Computed values

When β-C2O4Zn is calculated with DFT (r2SCAN), the energy of formation is -1.34 eV/atom. When C2O4Zn (P21/c) is measured, the formation enthalpy is -984.7 kJ/mol (powder).
When tetragonal BaO5Sr4 in I4/m, tetragonal is calculated with r2SCAN+rVV10, the energy of formation is -2.98 eV/atom.